Simulation summary

According to PET-OMat-S (machine-learned potential), orthorhombic Ti5In6 (Immm, orthorhombic) has an energy of formation of -0.09 eV per atom.
At the DFT (PBEsol) level, sulfur-site phosphorus in orthorhombic Y3InS (Cmcm, orthorhombic) (substituted fraction x = 1/6) shows a density of states within about 0.4 eV of the Fermi level of 0.739 states/eV per atom.
According to r2SCAN meta-GGA, tetragonal TiCo2Cu (P4/mmm, tetragonal) (remark: doubtful) has a density of states within about 0.4 eV of the Fermi level of 0.479 states/eV per atom, a spin polarisation near the Fermi level of -61.55 % and a largest spin moment on one atom of 0.892 μB.
According to HSEsol, rhombohedral MgSnSi2O6 (R3, rhombohedral) (remark: doubtful) has a mean electron mass of 1.34 electron masses.
According to PET-OMat-S (machine-learned potential), a neutral silver monovacancy (site 4 of 6) in tetragonal Ag15In4Sb (P4/mmm, tetragonal) (40-atom supercell, elemental reference states) has a defect formation energy of 0.47 eV.
According to HSE06 hybrid DFT, c-trizirconium tetranitride (I-43d, cubic) has a computed widest gap near the Fermi level of 1.558 eV and a computed gap between filled and empty levels of 1.558 eV. Measurements on Zr3N4 (I-43d) find a band gap of 1.6 eV (cubic (c-Zr3N4)).
According to r2SCAN meta-GGA, a (10-10) film of MgScCu2 (about 11 Å thick (on the ordered crystal's own axes)) has a work function of 3.72 eV.
At the r2SCAN meta-GGA level, a 2D slab of orthorhombic CoSeBr (Pmmn, orthorhombic) (layer count 1) shows a density of states within about 0.2 eV of the Fermi level of 0.222 states/eV per atom and a largest spin moment on one atom of 0.196 μB.
At the r2SCAN meta-GGA level, silver-site sodium in tetragonal Ti2Ag (I4/mmm, tetragonal) (substituted fraction x = 1/9) shows a lattice constant a of 2.914 Å, a lattice constant c of 12.20 Å, a mean distance from the doped site to its 12 nearest neighbours of 2.965 Å and a change in volume per atom of 1.139 %.
At the HSE06 hybrid DFT level, the (101) facet of tetragonal Ti2VGe2 (P4/mbm, tetragonal) (10.8-Å-thick slab) shows a density of states within about 0.2 eV of the Fermi level of 0.430 states/eV per atom.
According to DFT (PBEsol), the (100) facet of orthorhombic YCuO3 (Pnma, orthorhombic) (12.4-Å-thick slab) has a surface energy of 1.09 J/m².
According to r2SCAN meta-GGA, strontium-site barium in orthorhombic SrPd2Ga5 (Immm, orthorhombic) (substituted fraction x = 1/4) has a lattice constant a of 4.156 Å, a lattice constant b of 7.221 Å, a lattice constant c of 10.13 Å, a mean distance from the doped site to its 12 nearest neighbours of 3.424 Å and a change in volume per atom of 1.232 %.
At the r2SCAN+rVV10 level, the (001) facet of monoclinic Pd5Ag2 (C2/c, monoclinic) (10.7-Å-thick slab) shows a surface energy of 1.98 J/m².
According to HISS, the (010) surface of V2CuGa (P21/m) (7.8 Å film) has a computed band gap of 0.00 eV.
At the r2SCAN+D4 level, neutral copper at an interstitial site in orthorhombic InGa6P2As5 (Imm2, orthorhombic) (28-atom supercell, elemental reference states) shows a defect formation energy of 2.26 eV.
At the HSE06 hybrid DFT level, the (11-20) facet of trigonal BaYPt2P2 (P-3m1, trigonal) (4.1-Å-thick slab) shows a computed band gap of 0.00 eV.
At the GAM level, zirconium-site tantalum in tetragonal ZrWO4 (I41/amd, tetragonal) (substituted fraction x = 1/4) shows a density of states within about 0.4 eV of the Fermi level of 0.863 states/eV per atom.
At the HSE03 level, the (11-20) surface of Cs2PtF6 (P-3m1) (9.3 Å film) shows an electron affinity of 3.29 eV.
At the DFT (PBEsol) level, nitrogen-site carbon (site 2 of 4) in tetragonal Hf5Zr2N7 (I4/mmm, tetragonal) (C doping level: 14.3%) shows a density of states within about 0.4 eV of the Fermi level of 0.280 states/eV per atom.
According to HSE06 hybrid DFT, tetragonal Ti2Co2Cu2GaAl (P-4m2, tetragonal) has a density of states within about 0.4 eV of the Fermi level of 0.611 states/eV per atom.
At the r2SCAN meta-GGA level, neutral gallium on the titanium site in hexagonal TiGa6 (P63/mmc, hexagonal) (cell size N_atoms = 28) shows a density of states within about 0.4 eV of the Fermi level of 0.341 states/eV per atom.
According to HSE06 hybrid DFT, rhombohedral YMoW3Cu3O12 (R-3, rhombohedral) (remark: doubtful: differences from other cells or methods may come from unequal k-meshes, smearings or other settings) has a largest spin moment on one atom of 1.760 μB.
At the DFT-LDA level, tetragonal trilead tetraoxide (P42/mbc, tetragonal) shows a computed widest gap near the Fermi level of 1.095 eV and a computed gap between filled and empty levels of 1.095 eV. Measurements on it find a band gap of 2.1 eV (powder, optical).
At the r2SCAN+rVV10 level, the (001) facet of tetragonal Ca4FeO5 (I4/m, tetragonal) (9.4-Å-thick slab) (remark: doubtful: the run may have ended in a false, metastable or unconverged electronic or spin state) shows an electron affinity of 1.50 eV.